- Bi4PtMg10 [I4/m]: r2SCAN+rVV10 cell volume per atom 26.5 Å³/atom
- Sr4Rh2Zn3 [C2/m]: r²SCAN cell volume per atom 26.9 Å³/atom
- CuPO4 [Cc]: r2SCAN+rVV10 cell volume per atom 11.4 Å³/atom
- GaCr5Se8 [C2/m]: r²SCAN cell volume per atom 21.4 Å³/atom
- CrBa2N3 [Cmce]: r²SCAN cell volume per atom 18.0 Å³/atom
- Ta4AlTe4Se4 [F-43m]: r2SCAN+rVV10 cell volume per atom 25.0 Å³/atom
- AuPt2Ni [R-3m]: r²SCAN cell volume per atom 15.0 Å³/atom
- Sc2O2S [Fddd]: r²SCAN cell volume per atom 13.9 Å³/atom [experiment: Sc2O2S (P63/mmc): volume = 13.43 Å³/atom (diffraction)]
- Mo4Sm4O11 [Pbam]: r2SCAN+U cell volume per atom 13.4 Å³/atom [experiment: volume = 13.16 Å³/atom (293 K, diffraction)]
- AcPmNa2Se4 [P2/m]: r2SCAN+rVV10 cell volume per atom 28.3 Å³/atom
- HfTi2NiIr2Al3 [Amm2]: r²SCAN cell volume per atom 15.3 Å³/atom
- In6LaSr [P4/mmm]: r²SCAN cell volume per atom 27.5 Å³/atom
- Hf4C2AsSe [P-6m2]: r²SCAN cell volume per atom 15.8 Å³/atom
- Fr2WOCl5 [I4mm]: r2SCAN+U+rVV10 cell volume per atom 30.0 Å³/atom
- Mg2PbK3Cl9 [P-3m1]: r2SCAN+rVV10 cell volume per atom 27.6 Å³/atom
- Ta4GeC2S [P-6m2]: r²SCAN cell volume per atom 13.9 Å³/atom
- Ti8Sr12O27 [P-1]: r2SCAN+U cell volume per atom 13.3 Å³/atom
- Y6P5Se [C2/m]: r²SCAN cell volume per atom 23.1 Å³/atom
- Ni3Hf [P63/mmc]: r²SCAN cell volume per atom 12.6 Å³/atom
- Al4Cu2Hf3 [C2/m]: r²SCAN cell volume per atom 16.6 Å³/atom
- PaCs3Se8 [I-42m]: r2SCAN+rVV10 cell volume per atom 35.5 Å³/atom
- Cd4Rh3Li [I4/mmm]: r²SCAN cell volume per atom 16.3 Å³/atom
- Rh3Au2Bi8 [Cmmm]: r2SCAN+rVV10 cell volume per atom 25.0 Å³/atom
- Ca3P [Pnma]: r2SCAN+rVV10 cell volume per atom 30.5 Å³/atom